First-principles data

PBE0@PBE run on zincblende cadmium monosulfide (110) surface (F-43m, no. 216), d_slab = 18.8 Å finished: computed band gap = 2.9 eV; vs expt.: bulk CdS (F-43m): band gap 2.5 eV